Q: What does r²SCAN give for Ca3Au2Sn4 (C2/m, no. 12)?
A: The average Bader volume per Ca atom is 14.7 Å3, the average Bader volume per Au atom is 31.9 Å3 and the average Bader volume per Sn atom is 30.2 Å3.

Q: What does r²SCAN give for V2Mn (I4/mmm, no. 139)?
A: The V 3d electron count per atom (filled states) is 4.0, the centre of gravity of the occupied V 3d states with respect to the Fermi energy is -1.79 eV, the Mn 3d electron count per atom (filled states) is 5.9 and the centre of gravity of the occupied Mn 3d states with respect to the Fermi energy is -2.02 eV.

Q: What does r²SCAN give for Fe2NiPdN (P4/mmm, no. 123)?
A: The ε′(633 nm) is 0.91 and the imaginary part of the dielectric constant at a wavelength of 633 nm is 17.

Q: What does r²SCAN+rVV10 give for gray As (R-3m)?
A: The calculated band gap is 0.00 eV.
In experiments on As (Cmce), the band gap is 0.29 eV (quoted from a scanning tunnelling study).

Task: estimate the r²SCAN result for tungsten diphosphide (Cmc21, no. 36).
Answer: average Bader volume per W atom 13.6 Å3 and average Bader volume per P atom 15.4 Å3

Q: What does r²SCAN+rVV10 give for BaAuTe2 (I-42d)?
A: The CIELAB lightness L* is 62, the CIE a* is -3, the b* coordinate in CIELAB colour space is 1 and the C* is 3.

Q: What does r²SCAN+rVV10 give for PtGeO4 (C2/m, no. 12)?
A: The average Bader volume per Pt atom is 12.9 Å3, the average Bader volume per Ge atom is 6.8 Å3 and the average Bader volume per O atom is 11.8 Å3.

Task: estimate the r²SCAN result for TiTaNbRh (P4mm).
Answer: absorption cross section per particle volume (C_abs/V) for a small sphere immersed in water, 400 to 700 nm 14 μm²/μm³ and absorption cross section per particle volume (C_abs/V) for a small sphere immersed in water, 700 to 1350 nm 3.4 μm²/μm³

Q: What does r²SCAN give for Cr3AlC2 (P63/mmc, no. 194)?
A: The imaginary part of the interband dielectric function at 3 eV is 14 and the imaginary part of the interband dielectric function at 5 eV is 11.

Q: What does r²SCAN+rVV10 give for Ba2MnTe2F2 (P-4m2, no. 115)?
A: The largest spin magnetic moment in an atom-centered sphere is 4.30 Bohr magnetons.

Task: estimate the r²SCAN result for TiV4Mo3 (P4/mmm, no. 123).
Answer: mean net atomic charge of Ti from Bader analysis 0.98 e, mean net atomic charge of V from Bader analysis 0.45 e and mean net atomic charge of Mo from Bader analysis -0.92 e

Task: estimate the r²SCAN+rVV10 shifted to the HSE06 gap result for RbLuGeSe3 (P21/m, no. 11).
Answer: refractive index at 589 nm at 22° to the c axis 2.54, index of refraction at 589 nm along a principal axis tilted 43° from a 2.65 and b-axis refractive index at 589 nm 4.15

Q: What does r²SCAN+rVV10 give for InSnSb (Cm, no. 8)?
A: The imaginary part of the interband dielectric function at 3 eV is 10 and the imaginary part of the interband dielectric function at 5 eV is 4.4.

Task: estimate the r²SCAN result for SrAg2GaAl (P4/nmm).
Answer: maximum ρλ over the transport axes 23.0 ×10⁻¹⁶ Ω m²

Task: estimate the r²SCAN result for Ca5Ge4 (C2/m, no. 12).
Answer: bare Drude plasma energy 1.79 eV, lowest bare plasma energy over all polarisations 1.02 eV, ħω of the lowest plasmon 13.28 eV, fraction of incident sunlight absorbed by an opaque specimen 58 %, T_lum (film thickness 10 nm) 24 % and width of the photon-energy range with hyperbolic dispersion 0.05 eV

Q: What does r²SCAN+U+rVV10 give for C2H9Cl2NNiO4 (P21, no. 4)?
A: The average Bader volume per N atom is 12.3 Å3, the average Bader volume per H atom is 2.9 Å3, the average Bader volume per Ni atom is 9.3 Å3, the average Bader volume per C atom is 6.5 Å3, the average Bader volume per O atom is 15.4 Å3 and the average Bader volume per Cl atom is 28.8 Å3.

Q: What does r²SCAN give for Gd2SiO4(CO3) (P-1, no. 2)?
A: The hole effective mass at 18° from [111] is 2.2 m_0, the hole effective mass at 10° from [1−10] is 7.1 m_0 and the effective hole mass along a direction tilted 17° from the c axis is 22 m_0.

Q: What does r²SCAN give for EuNi2As2 (I4/mmm, no. 139) (remark: metallic, and in good metals electrons carry most of the heat)?
A: The bulk/shear modulus ratio is 1.80, the speed of sound (longitudinal) is 4.28 km/s, the shear wave velocity is 2.42 km/s, the average sound velocity is 2.69 km/s, the θD is 313 K and the minimum lattice thermal conductivity κ_min is 0.77 W/m-K.

Q: What does r²SCAN give for chromium aluminum carbide (R-3m, no. 166) (remark: metallic, and in good metals electrons carry most of the heat)?
A: The bulk/shear modulus ratio is 1.52, the speed of sound (longitudinal) is 7.40 km/s, the shear wave velocity is 4.38 km/s, the average sound velocity is 4.85 km/s, the θD is 634 K and the minimum lattice thermal conductivity κ_min is 1.7 W/m-K.
As measured, Cr2AlC (211 MAX phase, P63/mmc) has a longitudinal speed of sound of 7550 m/s and a transverse speed of sound of 4770 m/s. As measured, Cr2AlC (P63/mmc) has a Debye temperature of 673 K (polycrystal, calorimetric, low-temperature heat capacity).

Q: What does r²SCAN give for CoPd4Au (Pmmm)?
A: The unsigned on-site spin magnetic moment (Co, w/ SOC) is 2.34 Bohr magnetons and the total spin moment M_spin with spin–orbit coupling (SOC) is 3.01 μB per formula unit.

Q: What does r²SCAN give for La2Rh3Ir2B4 (Fmmm, no. 69)?
A: The average volume per atom is 14.3 Å³ per atom.

Task: estimate the r²SCAN result for Au2PdAl (P4/mmm, no. 123).
Answer: bare Drude plasma energy 6.47 eV, lowest bare plasma energy over all polarisations 5.41 eV, quasi-static Q_LSPR (−ε1/ε2) at 633 nm 0.12, fraction of incident sunlight absorbed by an opaque specimen 38 %, T_lum (film thickness 10 nm) 30 % and width of the photon-energy range with hyperbolic dispersion 0.00 eV

Q: What does r²SCAN give for Co4PdSe8 (F-43m, no. 216)?
A: The electric field gradient Vzz at Co is -0.57 ×10²¹ V/m², the Co-site field-gradient asymmetry parameter is 0.00, the absolute value of the nuclear quadrupole coupling constant of cobalt is 5.74 MHz, the highest pure quadrupole resonance frequency of cobalt is 1.23 MHz and the electric field gradient Vzz at Pd is 0.00 ×10²¹ V/m².

Q: What does r²SCAN give for La3ZnN3 (P4/mmm, no. 123)?
A: The rigidity modulus is 62.7 GPa, the Young's modulus (Y) is 159 GPa, the Poisson's ratio ν is 0.27, the density is 6.84 g/cm3, the B is 113 GPa and the universal anisotropy factor AU is 0.05.

Task: estimate the HSE06 result for K3TlF4 (I4/mmm).
Answer: calculated band gap 5.15 eV

Q: What does r²SCAN+rVV10 give for vanadium(V) oxyfluoride (P21/c, no. 14)?
A: The bulk modulus B is 23 GPa.

Task: estimate the r²SCAN+rVV10 result for Sr3PbBr6Cl2 (C2/m).
Answer: electron effective mass along [010] 0.49 m_0, electron effective mass me* at 5° from a 1.2 m_0 and electron effective mass in a direction tilted 5 degrees from the perpendicular to the ab plane 3.8 m_0

Q: What does r²SCAN+rVV10 give for Ga4BiSb2Te (I-42m, no. 121)?
A: The electric field gradient Vzz at Ga is 5.61 ×10²¹ V/m², the Ga-site field-gradient asymmetry parameter is 0.13, the absolute value of the nuclear quadrupole coupling constant of gallium is 23.2 MHz, the highest pure quadrupole resonance frequency of gallium is 11.6 MHz, the electric field gradient Vzz at Bi is -3.25 ×10²¹ V/m² and the Bi-site field-gradient asymmetry parameter is 0.00.

Q: What does r²SCAN give for La3Ru3Al (Cmcm)?
A: The bare plasma frequency ωpl is 3.07 eV, the √⟨v_F²⟩ is 3.65 ×10⁵ m/s, the interconnect figure of merit ρλ is 20.5 ×10⁻¹⁶ Ω m², the min. plasma freq. is 2.37 eV, the Drude plasma energy (maximum over directions) is 4.03 eV and the ρ0λ along the best axis is 11.9 ×10⁻¹⁶ Ω m².

Task: estimate the r²SCAN result for Sc3Pd2CuAl3 (P-62m, no. 189).
Answer: C11 186 GPa, C12 72.3 GPa, C13 96.1 GPa, C33 132 GPa and C44 73.2 GPa

Q: What does r²SCAN give for NiCr11S16 (P-1, no. 2)?
A: The C45 is -2.6 GPa, the C46 is -0.6 GPa and the C56 is -1.4 GPa.

Task: estimate the r²SCAN result for AgAu3 (P63/mmc, no. 194).
Answer: maximum ρλ over the transport axes 11.1 ×10⁻¹⁶ Ω m²